Computed values

At the r²SCAN+U level, Co1 Li2 Ni1 O4 in #10 shows a magnitude of the spin polarization at the Fermi level of 100 %.
At the r²SCAN level, Co1 Si1 W1 in #63 shows a ΔEf of -0.36 eV atom⁻¹.
At the r²SCAN+U level, Li1 O4 V2 in #227 shows a volume of 10.0 Å^3/atom. In experiments on it, the volume is 10.00 Å³/atom (295 K, diffraction).
According to r²SCAN+rVV10, NbTe2Br6 in P-1 has a volume of 32.6 Å^3/atom.
According to r²SCAN, Ce1 Ni1 Pt4 in #187 has a net spin moment of 0.00 μB per atom.
According to r²SCAN, Ag6 Cs12 F19 in #1 has a calculated energy gap of 0.24 eV.
At the r²SCAN linear response level, As1 Mn3 Te2 in #166 (transition: Curie) shows a Curie-Weiss temperature from linear response of 70 K and a linear-response magnon bandwidth W of 121 meV.
According to r²SCAN, KMn2O4 in P21/m has a ΔEf of -2.09 eV atom⁻¹.
According to PBE+U, Mn2 O6 Pb1 Th1 in #26 has a volume of 12.8 Å^3/atom.
At the r²SCAN level, AlB3O6 in P63mc shows a volumetric mass density of 2.44 g cm⁻³, an E_compound − E_competing phases of 68 meV atom⁻¹ and an E_coh of 6.61 eV atom⁻¹.
At the r²SCAN level, Cs1 Pb1 Sn1 in #82 shows a volume of 48.2 Å^3/atom.
At the RPBE against the same structure level, Ca3WO6 in P21/c (compare: structure) shows a RPBE energy relative to the lower-energy structure reported for its trial of 35 meV atom⁻¹.